Crystal & Symmetry & System & measured & Functional & Remark & Result \\
\hline
rhombohedral Mg3MoO6 & R-3, no. 148 & face: (0 1 2) & - & a search for surface states (r2SCAN) & - & calculated total in-gap energy width of surface states 0.05 eV; calculated intrusion of filled surface bands into the bulk gap 0.05 eV; calculated intrusion of empty surface bands into the bulk gap 0.00 eV \\
cubic ordered Ba0.125Sr0.875TiO3 & Pm-3m, no. 221 & - & - & hybrid DFT (HSE06) & - & calculated electronic band gap Eg with SOC included 3.30 eV \\
cubic GdMn3V4O12 & Im-3, no. 204 & - & - & DFT (r2SCAN) & the magnetic order is undecided & maximum atomic magnetic moment μ_max 6.88 μB; magnetization 0.74 T; spin polarization ratio at the Fermi energy (absolute value) 100 %; energy gain of the FM state over the most stable alternative spin configuration -1 meV per magnetic atom \\
mcconnellite (CuCrO2) & - & - & volume = 10.91 Å³/atom (diffraction) & r2SCAN+U+rVV10 & - & average volume per atom 10.8 Å^3/atom \\
orthorhombic ZrIrZn & Pnma, no. 62 & - & - & DFT (r2SCAN) & - & ΔEf -0.72 eV atom⁻¹ \\
trigonal Ni13ZnGe8 & P3121, no. 152 & - & - & DFT (r2SCAN) & - & elongation of the equilibrium morphology 1.07; Wulff shape flatness 1; surface area fraction of the dominant form on the equilibrium crystal shape 42 %; average surface energy γ_avg of the Wulff particle 1.46 J/m2; E_form (5 nm NP) -0.118 eV atom⁻¹; sphericity of the equilibrium crystal shape 0.94 \\
trigonal SrCu2GeS4 & P3221, no. 154 & (01-12) surface & - & DFT (r2SCAN) & on (01−12), next to Cu, S and Sr & H2 dissociated-state energy with the fragments next to each other (r2SCAN meta-GGA) 0.34 eV \\
trigonal LiHf36Sn18P17 & P-3m1, no. 164 & - & - & DFT (r2SCAN) & - & calculated density 10.25 g/cm³; energy relative to competing phases 106 meV/atom; energy of cohesion 5.64 eV atom⁻¹; DOS at the Fermi level 0.59 per eV per atom \\
tetragonal YAgBi2 & P4/nmm, no. 129 & (102) surface & - & r2SCAN+rVV10 & - & surface energy 0.81 J/m2 \\
BaIrZn3 & Imma & - & - & DFT (r2SCAN) & - & calculated density 7.76 g/cm³; energy relative to competing phases -88 meV/atom; energy of cohesion 3.12 eV atom⁻¹; DOS at the Fermi level 0.37 per eV per atom \\
stannite Cu2HgSnSe4 & I-42m & - & density = 6.45 g/cm³ (tetragonal) & DFT (r2SCAN) & - & calculated density 6.41 g/cm³; energy relative to competing phases -1 meV/atom; energy of cohesion 3.04 eV atom⁻¹ \\
hexagonal Gd3Pd2Tl3 & P-62m, no. 189 & - & - & DFT (r2SCAN) & - & E_surf for the lowest-energy termination of the most easily formed face 0.83 J/m2; work function of the most stable termination of the lowest-energy surface 3.95 eV \\